Crystal	Space group	Case	experiment	Theory	Remark	Result
Cr3Mg4Al4	Cm	-	-	HSE06	-	largest spin moment on one atom 3.982 μB
anti-Ruddlesden–Popper Ca4Bi2O	-	+0.5% uniaxial deformation along [100]	-	WC	-	hole mass (harmonic mean over directions) 0.175 m_e; energy relative to the unstrained cell 0.187 meV/atom; uniaxial stress, positive in tension 0.454 GPa
ZrIrAs	P4/nmm	-	-	HISS	-	volume 19.6 Å³ per atom
anatase-type zirconia	I41/amd	-	ZrO2 (P21/c): volume = 11.74 Å³/atom (diffraction)	PBEsol	-	volume 14.2 Å³ per atom
TiPt2Se3Te3	P3m1	on the lattice of HfPt2Se3Te3	-	r2SCAN+D3(BJ)	-	density of states within about 0.2 eV of the Fermi level 0.256 states/eV per atom; shear modulus (Hill average) 23.85 GPa; Young's modulus (Hill average) 57.78 GPa; elastic constant C11 125.9 GPa; elastic constant C12 34.37 GPa; elastic constant C13 17.51 GPa
Cd2Hg2STe3	P3m1	-	-	TM	-	formation energy -0.20 eV per atom
CdGePSb	P1	P1 order with 58% unlike pairs	-	r²SCAN	-	density 5.239 g/cm³; mean distance to the nearest neighbour 2.482 Å; lattice constant a 7.203 Å; lattice constant b 7.208 Å; lattice constant c 8.609 Å
Zn3SnSi2O8	C2/m	-	-	SevenNet-l3i5 (machine-learned potential)	-	bulk modulus 67 GPa
triuranium silicide (U3Si)	I4/mmm	initial structure: Fmmm	-	MS-PBEl	-	density of states within about 0.2 eV of the Fermi level 1.977 states/eV per atom
BeCuGaTe3	Cc	-	-	LDA	doubtful: it includes the strain energy of another functional's geometry	formation energy -0.26 eV per atom
Ba4Zn2PNAs2	Pm	-1.5% equibiaxial strain in (001)	-	LDA	-	computed smallest direct gap 0.278 eV
MnPd5As	P4/mmm	-1% equibiaxial strain in (001)	-	r²SCAN	not the ground state	density of states within about 0.4 eV of the Fermi level 0.347 states/eV per atom; largest spin moment on one atom 4.215 μB
InB2N3	P63/m	P = 2 GPa	-	vdW-DF2	-	volume 11.7 Å³ per atom
BaAl2TiO6	R-3	using the BaAl2HfO6 cell parameters	-	r²SCAN	-	median energy of the optical transitions 8.343 eV
TaPtS3Se	P3m1	-	-	LDA	-	density of states within about 0.2 eV of the Fermi level 0.362 states/eV per atom
HfGeSe4	I41/a	-	-	PBEsol	-	density of states within about 0.4 eV of the Fermi level 0.282 states/eV per atom
Ag2ZnSiO4	Pc	+1.6% equibiaxial strain in (001)	-	mBEEF	-	computed band gap 1.21 eV
NaCu7O4	C2/m	-	-	rSCAN	-	hole mass (harmonic mean over directions) 0.874 m_e
BeCaO2	I-42d	+1% equibiaxial strain in (001)	-	HSE06	-	strain normal to the (001) plane -1.532 %
InGa5P2Bi4	P3m1	-	-	N12	-	volume 28.7 Å³ per atom
Hg2ZnSe2Te	I-4m2	-	-	PBEsol	-	shear modulus (Hill average) 16.29 GPa; Young's modulus (Hill average) 44.21 GPa; elastic constant C11 79.13 GPa; elastic constant C12 30.81 GPa; elastic constant C13 44.75 GPa; elastic constant C33 64.65 GPa
HfZrTi2Nb4Ge4	Amm2	at 4 GPa	-	PBEsol	-	density of states within about 0.4 eV of the Fermi level 0.530 states/eV per atom
MgAu2F12	P-4m2	-	-	r2SCAN+D3(BJ)	-	volume 15.0 Å³ per atom
Pb3Hg2Se2Te3	R3m	-	-	rSCAN	doubtful: it includes the strain energy of another functional's geometry	formation energy -0.34 eV per atom
Rb2TeO2F4	I4/m	-2.25% uniaxial strain along [100]	-	PBEsol	doubtful: two programs disagree under PBEsol	volume 19.0 Å³ per atom
Pb2GaO3Br	P4/nmm	P = 9 GPa	-	PBEsol	-	computed smallest direct gap 1.757 eV
Cs2CuBrCl6	I4/mmm	[001], [100] shear strain component = +4.5%	-	r²SCAN	-	electron effective mass 0.42 electron masses
Ag2CoSnS4	I-4	-	-	PBEsol	-	bulk modulus 69 GPa
ordered AuAl0.5Ga0.5O2	R-3m	-	-	r²SCAN	-	volume 11.6 Å³ per atom
CaAg2Si2	I4/mmm	+1.2% equibiaxial strain in (100)	-	PBEsol	-	volume 18.8 Å³ per atom
A15 Nb3In	-	-1% equibiaxial strain in (001)	-	r²SCAN	-	density of states within about 0.2 eV of the Fermi level 1.435 states/eV per atom; energy relative to the unstrained cell 2.995 meV/atom; mean in-plane stress, positive in tension -2.466 GPa
BaRu2GeP	I4mm	-	-	HSE06	-	volume 20.2 Å³ per atom